Calculated properties

Compound & Symmetry & Case & Functional & Remark & Volume [Å^3/atom] & expt. \\
\hline
MgCd2HgTe4 & Cm, no. 8 & uniaxial strain ε = +2.4% along [001] & WC & - & 34.6 & - \\
Ba2LaCu2TaO8 & P4/mmm, no. 123 & - & r2SCAN & - & 13.6 & volume = 13.55 Å³/atom (diffraction) \\
Cu3Zn2 & R-3m, no. 166 & +1.5% (0001) biaxial strain & PET-OMAD-S (machine-learned potential) & - & 12.4 & - \\
ZnSnO2 & P4mm, no. 99 & - & SevenNet-l3i5+D3(BJ) (machine-learned potential) & - & 16.4 & - \\
α-Si3N4 & P31c & +3% biaxial strain in the (0001) plane & LDA & - & 10.8 & unstrained Si3N4 (P31c): volume = 10.49 Å³/atom (diffraction) \\
HfTiSe4 & P-4m2, no. 115 & - & MACE-MPA-0 (machine-learned potential) & - & 22.8 & - \\
Co5Ni2SiGe3 & P-6m2, no. 187 & at 3 GPa & PET-OMat-S (machine-learned potential) & - & 11.9 & - \\
La2MnTiO6 & Fm-3m, no. 225 & - & r2SCAN & doubtful & 12.5 & - \\
C54 TiSi2 & Fddd & +0.75% uniaxial strain along [010] & PBEsol & - & 13.9 & unstrained TiSi2 (Fddd): volume = 14.14 Å³/atom (diffraction) \\
cinnabar-type HgO & - & uniaxial strain ε = -0.75% along [1-100] & PBE+D3(BJ) & - & 16.9 & unstrained HgO (Imm2): volume = 16.13 Å³/atom (diffraction) \\
CuScSiO4 & I212121, no. 24 & at 3 GPa & PBEsol & - & 11.1 & - \\
hcp Ag & P63/mmc & - & GFN1-xTB (tight binding) & - & 18.9 & volume = 17.81 Å³/atom (diffraction) \\
MAX-phase Mo2GaC & - & - & PET-OMat-S (machine-learned potential) & - & 13.4 & - \\
CuCo3 & R-3m & - & PBE & - & 11.1 & - \\
cubic SrZrO3 & - & at 5 GPa & PBEsol & - & 13.7 & SrZrO3 (Pnma) at ambient pressure: volume = 13.79 Å³/atom (diffraction) \\
RbC8 & P6/mmm, no. 191 & -1% (0001) biaxial strain & PET-MAD-S 1.6 (machine-learned potential) & - & 13.1 & - \\